First-principles data

With PBE0, we obtain for Li2BaCl4 (I422) a formation energy from the elements of -2.3 eV per atom.
Calculations on MoCoPd3P5 (Pmn21) with r2SCAN+rVV10 yield a formation energy from the elements of -0.4 eV per atom.
With DFT-r2SCAN, we obtain for Ca2Ni3 (P4332) a formation energy from the elements of 0.1 eV per atom.
With DFT-r2SCAN, we obtain for GdFe5Al4 (Pmmm) a formation energy from the elements of -0.1 eV per atom.
Calculations on hauerite (MnS2) with r2SCAN+rVV10 yield a formation energy from the elements of -0.7 eV per atom. In the lab, it shows a formation enthalpy of -53.5 kcal/mol, or -0.773 eV/atom (298 K).
Calculations on NbVS4 (Pmma) with HSE06+D3 yield a formation energy from the elements of -1.1 eV per atom.
Calculations on CuNbCO5 (C2/m) (no spin) with r2SCAN+rVV10 yield a formation energy from the elements of -1.8 eV per atom.
With r2SCAN+rVV10, we obtain for CuZnCoFeS4 (P2221) a formation energy from the elements of -0.6 eV per atom.
With DFT-r2SCAN, we obtain for BaPrZnSbO6 (Pc) a formation energy from the elements of -2.5 eV per atom.
With DFT-r2SCAN, we obtain for TiFeSi (Pnma) a formation energy from the elements of -0.6 eV per atom.
Calculations on Cs2RbNbSe4 (Pnma) with HSEsol yield a formation energy from the elements of -1.3 eV per atom.
Calculations on VO2(M1) (P21/c) (no spin) with DFT-r2SCAN yield a formation energy from the elements of -2.6 eV per atom. When VO2 (P21/c) is measured, the formation enthalpy is -713.8 kJ/mol (298 K, Kubaschewski thermochemical tables).
With DFT-r2SCAN, we obtain for ScCu3 (Pm-3m) a formation energy from the elements of 0.0 eV per atom.
With r2SCAN+U, we obtain for CoRuO2(BO3) (P-1) a formation energy from the elements of -1.7 eV per atom.
Calculations on W2S3 (P21/m) (no spin) with r2SCAN+rVV10 yield a formation energy from the elements of -0.6 eV per atom.
Calculations on NbSn (P63/mmc) with DFT-r2SCAN yield a formation energy from the elements of 0.2 eV per atom.